{"formula": "strontium tin nitride SrSnN2", "sg": "I-42d", "xc": "RS-DDH", "calculated band gap [eV]": 2.3}
{"formula": "Al3SbAs2", "sg": "I-4m2", "xc": "r2SCAN+D3(BJ)", "calculated band gap [eV]": 1.5}
{"formula": "sodium bromide NaBr3", "sg": "P-1", "xc": "optB86b-vdW", "calculated band gap [eV]": 2.0}
{"formula": "YHfPtPd", "sg": "F-43m", "xc": "MS2", "calculated band gap [eV]": 0.0}
{"formula": "mercury zinc selenide Hg3Zn4Se7", "sg": "I-4m2", "xc": "r2SCANh+SOC", "calculated band gap [eV]": 0.9}
{"formula": "MnPtF6", "sg": "R-3", "xc": "LDA+U", "calculated band gap [eV]": 2.0}
{"formula": "cobalt boride CoB", "sg": "P-6m2", "case": "keeping the RuB lattice", "xc": "PBEsol+SOC", "calculated band gap [eV]": 0.0, "observed": "unstrained CoB (Pnma): band gap 0 eV (a metal, no gap)"}
{"formula": "intermetallic CaTi2Ir2", "sg": "I4/mmm", "case": "at p = 7.5 GPa", "xc": "r²SCAN", "calculated band gap [eV]": 0.0}
{"formula": "YO2", "sg": "C2/m", "case": "on the lattice of LuO2", "xc": "MS2", "calculated band gap [eV]": 4.5}
{"formula": "BaSiF6", "sg": "R-3m", "xc": "HSE", "calculated band gap [eV]": 10.0}
{"formula": "MgGa2Se4", "sg": "R-3m", "xc": "HSE06+D3(BJ)", "calculated band gap [eV]": 1.3, "observed": "band gap 2.2 eV (290 K, optical absorption)"}
{"formula": "cesium gold bromide Cs3Au2Br", "sg": "Immm", "xc": "vdW-DF3-opt1", "calculated band gap [eV]": 2.5}
{"formula": "Cd2Si2AsP3", "sg": "C2", "xc": "GW (G₀W₀@HSE06)", "calculated band gap [eV]": 2.0}
{"formula": "ZrTi3S7Se", "sg": "P3m1", "case": "keeping the ZrSn3S7Se lattice", "xc": "HSE", "calculated band gap [eV]": 0.9}
{"formula": "Ga4BAs5", "sg": "R3m", "case": "[11-20] axis strained uniaxially by +1%", "xc": "PBE0", "calculated band gap [eV]": 1.2}
{"formula": "anatase-type ZrO2", "case": "(110) in-plane biaxial strain of +2.4%, no out-of-plane cell relaxation", "xc": "CAM-B3LYP", "calculated band gap [eV]": 8.6, "observed": "unstrained ZrO2 (phase not stated): band gap 5.8 eV"}
{"formula": "Au5Pb", "sg": "R32", "xc": "PBEsol+SOC", "calculated band gap [eV]": 0.0}
{"formula": "NaCaAt3", "sg": "P63/mmc", "case": "at 3 GPa", "xc": "RS-DDH", "calculated band gap [eV]": 2.8}
{"formula": "barium copper bismuth telluride BaCuBiTe3", "sg": "P21/m", "xc": "HSE", "calculated band gap [eV]": 1.3}
{"formula": "zincblende BeS", "case": "biaxial ε_∥ = -1.5%, (110) plane", "xc": "WC", "calculated band gap [eV]": 2.8, "observed": "unstrained BeS (F-43m): band gap 5.5 eV"}
{"formula": "CaCl2", "sg": "Fm-3m", "xc": "GGA-PBEsol", "calculated band gap [eV]": 4.7, "observed": "CaCl2 (Pnnm): band gap 10.5 eV (single crystal, XPS and quantum yield)"}
{"formula": "Rb3Li2I5", "sg": "Immm", "xc": "PBEsol+D3(BJ)", "calculated band gap [eV]": 3.9}
{"formula": "Li2SrSnSe4", "sg": "I-42m", "xc": "HSE", "calculated band gap [eV]": 2.6}
{"formula": "hafnium vanadium boride HfVB2", "sg": "Amm2", "xc": "HSE", "calculated band gap [eV]": 0.0}
{"formula": "CuAg2C3N3S3", "sg": "Cm", "case": "biaxial ε_∥ = +3.6%, (001) plane", "xc": "HSE12s", "calculated band gap [eV]": 3.3}
{"formula": "vanadium germanide VGe2", "sg": "I4/mmm", "xc": "HISS", "calculated band gap [eV]": 0.0}
{"formula": "barium lanthanum ruthenium oxide Ba2LaRuO6", "sg": "R-3", "case": "+2% strain along the [11-20] axis, no transverse cell relaxation", "xc": "HSE", "remark": "not the ground state", "calculated band gap [eV]": 2.2}
{"formula": "sodium lutetium ruthenium hydride NaLuRuH6", "sg": "F-43m", "xc": "HSE", "calculated band gap [eV]": 4.1}
{"formula": "HfZrSe3Te", "sg": "P3m1", "case": "(0001) in-plane biaxial strain of +2%, no out-of-plane cell relaxation", "xc": "LDA+SOC", "calculated band gap [eV]": 0.0}
{"formula": "cristobalite-type PNO", "sg": "I212121", "case": "biaxial ε_∥ = +2%, (010) plane", "xc": "mTASK", "calculated band gap [eV]": 7.2}
{"formula": "intermetallic NiCu3", "sg": "P4/mmm", "xc": "DFT-LDA", "calculated band gap [eV]": 0.0, "observed": "Cu0.75Ni0.25 (alloy, Fm-3m): band gap 0 eV (metallic, no gap)"}
{"formula": "ZnGaAlSO3", "sg": "P1", "xc": "r²SCAN", "calculated band gap [eV]": 2.9}